DFT results

When GaLaAgCa in #216 is calculated with PBEsol+D3, the lowest optical phonon at the zone centre (negative if imaginary) is 82.17 cm⁻¹. When chalcopyrite ZnSiAs2 is calculated with HSE, the calculated band gap is 1.8 eV. Experiment gives ZnSiAs2 (I-42d) a band gap of 1.7 eV.